{"compound": "Al3SiCN3", "space_group": "Pmn21", "method": "r²SCAN", "calculated energy band gap [eV]": 4.21}
{"compound": "In10 Sn3 Te19 Tl2", "space_group": "C2", "method": "HSE06", "calculated energy band gap [eV]": 1.41}
{"compound": "S2 Sm1", "space_group": "C2/m", "method": "HSE06", "remark": "4f levels left out", "calculated energy band gap [eV]": 2.75}
{"compound": "chalcopyrite BeSiN2", "space_group": "I-42d", "method": "GW (G₀W₀@r²SCAN)", "calculated energy band gap [eV]": 5.72}
{"compound": "Ho3O3(AsO4)", "space_group": "C2/m", "method": "HSE06", "remark": "4f levels left out", "calculated energy band gap [eV]": 5.58}
{"compound": "Ba2FeSbS5", "space_group": "Pnma", "method": "HSE06", "calculated energy band gap [eV]": 2.26, "measured": "band gap 0.95 eV (orthorhombic Pnma, powder, UV-vis-NIR absorption)"}
{"compound": "Ga1 Se1", "space_group": "P-3m1", "method": "HSE06+D3", "calculated energy band gap [eV]": 1.57, "measured": "Ga1 Se1 (phase not stated): band gap 2.01 eV"}
{"compound": "Cu1 Hf1 Se3 Tl1", "space_group": "Cmcm", "method": "r²SCAN", "calculated energy band gap [eV]": 0.71}
{"compound": "Ag3 Au1 Ba1 Cd1", "space_group": "P-6m2", "method": "r²SCAN", "calculated energy band gap [eV]": 0.00}
{"compound": "Cl2 O2 S1", "space_group": "Fdd2", "method": "HSE06+D3", "calculated energy band gap [eV]": 5.76}
{"compound": "HoCo3O6", "space_group": "C2/m", "method": "r²SCAN", "remark": "4f levels left out", "calculated energy band gap [eV]": 1.84}
{"compound": "Ge1 O2", "space_group": "P321", "method": "HSE06", "calculated energy band gap [eV]": 3.69, "measured": "Ge1 O2 (rutile, P42/mnm): band gap 4.68 eV (10 K, optical absorption)"}